Task: estimate the PET-OMat-S+D3(BJ) (machine-learned potential) result for Sr2PdO3 (space group Immm) (uniaxial ε_[001] = +2%, ε⊥ = 0).
Answer: min. optical phonon freq. at Γ (imag. as negative) -146.5 cm⁻¹

Task: estimate the Stillinger-Weber (force field) result for CdHgSSe (space group P3m1) (+2% biaxial strain in the (0001) plane, other dimensions held).
Answer: min. optical phonon freq. at Γ (imag. as negative) 67.13 cm⁻¹

In the lab, PbSb2O6 (P-31m) shows a refractive index of 1.92 (at 589 nm, along c, immersion in Cargille liquids).
Task: estimate the DFT-r2SCAN result for rosiaite-type PbSb2O6.
Answer: min. optical phonon freq. at Γ (imag. as negative) 73.66 cm⁻¹, one-third of the trace of the high-frequency dielectric tensor 4.079, mean long-wavelength refractive index 2.020 and birefringence Δn (ne − no) -0.046

Task: estimate the SevenNet-0 (machine-learned potential) result for LiMn2Te4 (space group Fd-3m).
Answer: min. optical phonon freq. at Γ (imag. as negative) 13.14 cm⁻¹

Q: What does DFT-PBEsol give for MgZnO2 (space group I41/amd)?
A: The min. optical phonon freq. at Γ (imag. as negative) is 158.2 cm⁻¹, the one-third of the trace of the high-frequency dielectric tensor is 4.191, the mean long-wavelength refractive index is 2.047 and the birefringence Δn (ne − no) is -0.052.

Q: What does PET-MAD-S 1.6 (machine-learned potential) give for Pb2SnHg2S5 (space group R3m)?
A: The min. optical phonon freq. at Γ (imag. as negative) is -55.69 cm⁻¹.

Q: What does MACE-MPA-0 (machine-learned potential) give for BaPbSn2O6 (space group Amm2)?
A: The min. optical phonon freq. at Γ (imag. as negative) is -41.54 cm⁻¹.

Q: What does MACE-MPA-0 (machine-learned potential) give for HfNbO4 (space group C2/m)?
A: The min. optical phonon freq. at Γ (imag. as negative) is -84.87 cm⁻¹.